Calculated properties

Crystal	Space group	System	Theory	Remark	Result	observed
In4N3As	Pmm2	-	HSE	doubtful: it includes the strain energy of another functional's geometry	formation energy 0.1 eV per atom	-
Sn2PbSi5	P-42m	-	r²SCAN	-	atomic volume 26 Å³/atom	-
LuSc2S3	P-3m1	-	HSE	-	bulk modulus B0 107 GPa	-
MgV2O6	C2/m	-	RPA@r2SCAN	doubtful: it includes the strain energy of another functional's geometry	formation energy -2.5 eV per atom	formation enthalpy -2200 kJ/mol (298 K, Kubaschewski's thermochemical tables)
BiGaO3	Cm	ε_biax = +2% in the (001) plane, all other strains zero	GGA-PBEsol	-	energy relative to the unstrained structure 8.366 meV per atom; average in-plane stress (tensile positive) 5.156 GPa	-
Au3Cu	Pm-3m	-4.5% uniaxial strain along [111], other dimensions held	PET-OMAD-S (machine-learned potential)	-	energy relative to the unstrained structure 25.03 meV per atom; uniaxial stress (tension positive) -12.51 GPa	-
BaSc3Al8	P3m1	-	r²SCAN	-	room-temperature resistivity 45 μΩ·cm	-
LaAuTe	P4/nmm	-	GGA-PBEsol	-	atomic volume 28 Å³/atom	-